DFT results

B3LYP run on uranium boride UB₄ (P4/mbm, no. 127) finished: cell volume per atom = 10.4 Å³ per atom [measured: volume 9.96 Å³/atom (diffraction)]
vdW-DF3-opt2 run on Co3S4 (Fd-3m) finished: cell volume per atom = 14.1 Å³ per atom [measured: volume 14.84 Å³/atom (diffraction)]
vdW-DF3-opt2 run on LuNiSi3 (Cmmm) finished: cell volume per atom = 15.8 Å³ per atom
DFT (PBE) run on Ti₃SiC₂ (P6₃/mmc, no. 194) finished: cell volume per atom = 12.1 Å³ per atom [measured: volume 11.96 Å³/atom (diffraction)]